vdW-DF-C09 predicts that iron(II) bromide [P4_2/mnm] (remark: not the ground state) has a magnetization M of 1.3 μB/atom. Measurements on FeBr2 (P-3m1) find a saturation moment per atom of 1.416 μB (in a saturating field, 4.2 K, magnetization above the metamagnetic transition at 3.15 T).
MS2 gives awaruite (FeNi3) a magnetization M of 1.3 μB/atom. When it is measured, the saturation moment per atom is 1.2 μB (Cu3Au type, 0 K, ordered state).
DFT (PBE) predicts that strontium manganite [P6_3/mmc] has a magnetization M of 0.6 μB/atom.
DFT (PBE) gives manganese [I4/mmm] a magnetization M of 0.0 μB/atom.
DFT-LDA predicts that CrInBr3 [P2_1/c] (-0.5% biaxial strain parallel to (001)) has a magnetization M of 0.8 μB/atom.
DFT (PBEsol) gives nickel(II) oxide [P6_3/mmc] a magnetization M of 0.0 μB/atom.
DFT (PBEsol) gives RuTiSr2O6 [I4/m] ([001] axis strained uniaxially by -1.5%) a magnetization M of 0.2 μB/atom.
DFT (PBE) predicts that sodium iron trifluoride [Cmcm] has a magnetization M of 0.8 μB/atom.